HISS gives the (101̄1) facet of trigonal Pt₂HfO₆ in P3̄1m (12.5 Å slab) a calculated smallest direct gap of 2.612 eV.
When SrCuSeF (P4/nmm) is measured, the optical gap is 2.8 eV (at an unstated temperature, by optical transmission, on a film). hybrid DFT (HSE06) predicts that the (100) surface of SrCuSeF in P4/nmm (8.0 Å film) has a calculated smallest direct gap of 2.293 eV.
HSEsol predicts that the (112̄0) facet of rhombohedral BiScSr₂O₆ in R3̄ (11.6 Å slab) has a calculated smallest direct gap of 2.857 eV.
hybrid DFT (HSE06) predicts that monoclinic Al₄InPAs₄ in Cm has a calculated smallest direct gap of 2.234 eV.
hybrid DFT (HSE06) predicts that CaBi2O4 in R-3m has a calculated smallest direct gap of 3.643 eV and a hole mass (harmonic mean over directions) of 1.134 m_e.
r2SCAN+rVV10 predicts that BaHOCl in Pnma has a calculated smallest direct gap of 5.643 eV.
r2SCAN+rVV10 predicts that a two-dimensional (2D) nanosheet of monoclinic MoW₃S₇Se in Pm (1-layer) has a calculated smallest direct gap of 1.845 eV.
hybrid DFT (HSE06) gives the (100) facet of monoclinic Zn₂Hg₂CdTe₅ in C2 (10.0 Å slab) a calculated smallest direct gap of 2.081 eV.
hybrid DFT (HSE06) predicts that the (112̄0) facet of rhombohedral Bi₂CdK₄ in R3̄m (9.1 Å slab) has a calculated smallest direct gap of 0.549 eV.
SOGGA predicts that monoclinic Zn₂CdS₃ in Cc has a calculated smallest direct gap of 1.555 eV.
DFT (PBEsol) gives the (100) surface of Ga5NP4 in Imm2 (7.4 Å film) a calculated smallest direct gap of 1.529 eV.
Measurements on bulk Zr3N4 (cubic (c-Zr3N4), I-43d) find a band gap of 1.6 eV. hybrid DFT (HSE06) predicts that the (112̄0) facet of rhombohedral Zr₃N₄ in R3̄m (3.4 Å slab) has a calculated smallest direct gap of 2.239 eV.
GW (G₀W₀@PBEsol) gives the (110) surface of Hg2SeTe in I-42d (6.7 Å film) a calculated smallest direct gap of 1.596 eV.
HSE03 gives the (100) surface of Cs2CaCl2I2 in I4/mmm (13.5 Å film) a calculated smallest direct gap of 4.436 eV.
hybrid DFT (HSE06) gives a thin film exposing the (112̄0) face of Ga₂In₂P₃As (~10 Å thick, indexed on the ordered crystal's axes, outermost As replaced by Sb) a calculated smallest direct gap of 1.916 eV.
DFT (r2SCAN) gives the (100) facet of orthorhombic RbIO₂F₂ in Pca2₁ (4.2 Å slab) a calculated smallest direct gap of 4.819 eV.